Within HSE06, MgAg2GeS4 in I-4 is found to have a cell parameter a of 5.774 angstrom and a cell length c of 10.84 angstrom. Within r2SCAN, tetragonal SrCuSi3 in I4mm is found to have a cell parameter a of 4.258 angstrom and a cell length c of 9.868 angstrom. wurtz-kesterite Li2ZnGeSe4 was studied in HSE06, where its cell parameter a equals 6.600 angstrom, its lattice parameter b equals 6.907 angstrom and its cell length c equals 10.57 angstrom. Experiment gives it a = 6.551, b = 6.859 Å (single crystal, 296 K, single-crystal X-ray diffraction, on the paper's own axes). Within r2SCAN, tetragonal CaFe2Si2 in I4/mmm is found to have a cell parameter a of 3.853 angstrom and a cell length c of 10.51 angstrom. In the lab, it shows a = 3.939 Å (powder X-ray diffraction).